At the HSE06 hybrid DFT level, LuInN2 [I41/amd] shows a calculated band gap E_g of 2.15 eV.
According to DFT (PBEsol), AlNaTe2 [No. 140] has a ΔH_f of -0.65 eV per atom.
At the DFT (PBEsol) level, GaIrMn [No. 107] (remark: not the ground state) shows an electronic DOS in a window of about ±0.2 eV centered on the Fermi energy of 0.667 states/eV per atom, an average electron speed at the Fermi level of 2.880 10⁵ m/s, a spin polarization near the Fermi level of 56.37 %, a G_VRH of 104.6 GPa, a polycrystalline Young's modulus (Hill) of 272.8 GPa and a second-order elastic constant C11 of 454.8 GPa.
At the HSE06 hybrid DFT level, Zn4MgSSe4 [No. 119] (remark: without LO-TO splitting) shows a highest Γ-point phonon frequency of 345 cm^-1.
At the r2SCAN meta-GGA level, AlGa5N6 [No. 157] (remark: without LO-TO splitting) shows a highest Γ-point phonon frequency of 707 cm^-1.
At the r2SCAN meta-GGA level, Pt4In5Hf [No. 12] shows a ΔH_f of -0.68 eV per atom.
According to r2SCAN meta-GGA, rock-salt HgS [Fm-3m] has an electronic DOS in a window of about ±0.2 eV centered on the Fermi energy of 0.427 states/eV per atom and an average electron speed at the Fermi level of 5.360 10⁵ m/s.
According to r2SCAN meta-GGA, HfNb2WO10 [P4mm] has a lowest Γ-point phonon frequency excluding acoustic modes (imaginary reported as negative) of -30.97 cm^-1.
According to DFT (PBEsol), ZnAu2MgCa [No. 22] has an atomic volume of 20.4 Å^3/atom.
According to DFT (PBEsol), SnO2 [No. 12] has an atomic volume of 14.1 Å^3/atom. As measured, SnO2 (P42/mnm) has a volume of 11.92 Å³/atom (diffraction).
According to DFT-LDA, TiSTe [No. 187] (fixed MoSTe cell) has an electronic DOS in a window of about ±0.2 eV centered on the Fermi energy of 0.933 states/eV per atom.
According to vdW-DF-cx, AgPtSc2 [No. 123] has a calculated band gap E_g of 0.00 eV.